DFT results

When Ge2S3Se (P3m1) is calculated with SevenNet-l3i5+D3(BJ) (machine-learned potential), the cell volume per atom is 19.9 Å³ per atom.
We ran PBEsol on Heusler MnCo2Ge and found that its cell volume per atom is 11.4 Å³ per atom.
When CoFe (Pm-3m) at ambient pressure is measured, the volume is 11.66 Å³/atom (diffraction). When CoFe (Cmmm) (at 6 GPa) is calculated with EAM (force field), the cell volume per atom is 11.0 Å³ per atom.
When InVP2Br2 (P-6m2) is calculated with LDA, the cell volume per atom is 21.8 Å³ per atom.
We ran revPBE on SiSn (F-43m) (+2% strain applied along the [111] axis) and found that its cell volume per atom is 28.9 Å³ per atom.
When W2MoN3 (Imm2) (Imm2 order with 42% unlike pairs) is calculated with PBEsol, the cell volume per atom is 10.0 Å³ per atom.
We ran PBE on Li2CdSiSe4 (I-4) and found that its cell volume per atom is 24.9 Å³ per atom.
We ran PBEsol on Pb2CaMoO6 (Fm-3m) and found that its cell volume per atom is 14.0 Å³ per atom.
When Co2TiAl4 (Cm) (-0.75% strain applied along the [001] axis) is calculated with PBEsol, the cell volume per atom is 13.2 Å³ per atom.
When SnSi3 (P3m1) ((0001) in-plane biaxial strain of -0.8%) is calculated with PET-OMAD-S (machine-learned potential), the cell volume per atom is 23.0 Å³ per atom.
When titanium aluminide (TiAl) (P3m1) is calculated with PBEsol, the cell volume per atom is 16.3 Å³ per atom.
Experiment gives Al (Fm-3m) a volume of 16.41 Å³/atom (diffraction). We ran SevenNet-l3i5 (machine-learned potential) on aluminum (Al) (Fm-3m) and found that its cell volume per atom is 16.5 Å³ per atom.
When unstrained PdSi (Pnma) is measured, the volume is 14.65 Å³/atom (diffraction). We ran PBE on MnP-type PdSi (Pnma) (+1.5% biaxial strain in the (001) plane) and found that its cell volume per atom is 15.3 Å³ per atom.
When InGa3Te4 (P3m1) is calculated with MACE-MPA-0+D3(BJ) (machine-learned potential), the cell volume per atom is 30.4 Å³ per atom.
When Mg2AsCl (R3m) is calculated with LAK, the cell volume per atom is 26.8 Å³ per atom.
We ran PBE+D3 on Li2Sn2C3 (R3m) (at 2 GPa) and found that its cell volume per atom is 14.0 Å³ per atom.
We ran r2SCAN+D3(BJ) on ZrTiCl8 (P2) ((001) in-plane biaxial strain of +0.5%) and found that its cell volume per atom is 26.1 Å³ per atom.
When TiNbMo2 (Imm2) (+0.8% biaxial strain in the (001) plane) is calculated with PET-OMat-S (machine-learned potential), the cell volume per atom is 16.6 Å³ per atom.
Measurements on ZrGeO4 (I41/a) find a volume of 10.41 Å³/atom (diffraction). When zirconium germanate (ZrGeO4) (Pmn21) is calculated with CHGNet 0.3.0 (machine-learned potential), the cell volume per atom is 11.5 Å³ per atom.
In the lab, Bi2O2Se (I4/mmm) shows a volume of 18.49 Å³/atom (diffraction). We ran PBE+D3(BJ) on Bi2O2Se (I4/mmm) and found that its cell volume per atom is 18.9 Å³ per atom.
We ran PBEsol on TaSi4C5 (P3m1) ((0001) in-plane biaxial strain of +0.75%) and found that its cell volume per atom is 11.2 Å³ per atom.
When ZrHfSiGe (Pmmm) is calculated with PBE, the cell volume per atom is 18.7 Å³ per atom.
We ran PBEsol on Pt2SiGe (Pmc21) and found that its cell volume per atom is 15.6 Å³ per atom.
When unstrained Sn (Fd-3m) is measured, the volume is 34.19 Å³/atom (diffraction). We ran MACE-MPA-0 (machine-learned potential) on alpha-tin (Fd-3m) ((001) in-plane biaxial strain of -1%) and found that its cell volume per atom is 35.5 Å³ per atom.
We ran PBE+D3(BJ) on ZrSSe (P3m1) and found that its cell volume per atom is 22.9 Å³ per atom.
When niobium phosphide (NbP) (I41md) is calculated with LDA, the cell volume per atom is 15.3 Å³ per atom.
When SnGe7 (Pmm2) is calculated with PBE, the cell volume per atom is 25.3 Å³ per atom.
When In2AlP3 (P-3m1) (ordering with P-3m1 symmetry, 17% of pairs unlike) is calculated with PET-OMAD-S (machine-learned potential), the cell volume per atom is 18.8 Å³ per atom.
When CdHg3Te4 (P-4m2) is calculated with PBEsol, the cell volume per atom is 34.5 Å³ per atom.
Measurements on MgS (Fm-3m) find a volume of 17.61 Å³/atom (diffraction). We ran PBE on magnesium sulfide (MgS) (P3m1) and found that its cell volume per atom is 23.1 Å³ per atom.
When W4Ag (Fmmm) ((001) in-plane biaxial strain of -1.2%) is calculated with MACE-MPA-0 (machine-learned potential), the cell volume per atom is 16.1 Å³ per atom.
We ran PBEsol on Si2GeN4 (P21/m) (+1.2% biaxial strain in the (100) plane) and found that its cell volume per atom is 11.2 Å³ per atom.